Simulation summary

## dibismuth triselenide (Bi₂Se₃), sheet, +2% biaxial strain in its plane
HSE06 results
calculated smallest direct gap: 1.701 eV

## zinc monoselenide (ZnSe) in #129
HSE06@PBE results
calculated smallest direct gap: 2.470 eV
experiment: ZnSe (zincblende, F-43m): band gap 2.82 eV (0 K)

## ordered Mg₀.₅Cd₀.₅Ge₀.₅Si₀.₅O₃ in #146, +3% biaxial strain in the (0001) plane, other dimensions held
PBEsol results
calculated smallest direct gap: 2.721 eV

## Sn4S7Se in P3m1
PBE0@PBE results
calculated smallest direct gap: 2.656 eV

## ordered Cd₀.₇₅Hg₀.₂₅Te in #8, -1.5% biaxial strain in the (010) plane
HSE06@PBE results
calculated smallest direct gap: 1.030 eV
experiment: Cd0.75Hg0.25Te (alloy, F-43m): optical gap 1.03 eV (film, electrodeposited, annealed at 300 C, optical absorption)

## tetragonal lead(II) titanate, +1.5% uniaxial strain along [110]
GW (G0W0@LDA) results
calculated smallest direct gap: 3.508 eV

## Au6CdZrSe6 in R3, -0.75% biaxial strain in the (0001) plane
GLLB-SC results
calculated smallest direct gap: 1.324 eV

## KPbCl3 in Pm-3m
HSE06@PBE results
calculated smallest direct gap: 2.524 eV

## KLi₆BiO₆ in #166, +1.5% uniaxial strain along [1-100]
HSE06@PBE results
calculated smallest direct gap: 3.010 eV

## ordered Cd₀.₂₅Zn₀.₇₅S in #38
HSE06@PBE results
calculated smallest direct gap: 2.927 eV
experiment: Cd0.25Zn0.75S (alloy, P63mc): band gap 3.2 eV (film, optical absorption)

## LaAgSTe in #14, +0.8% biaxial strain in the (010) plane
PBE0@PBE results
calculated smallest direct gap: 2.158 eV

## Sc2CH2 in I-4m2
LDA results
calculated smallest direct gap: 1.464 eV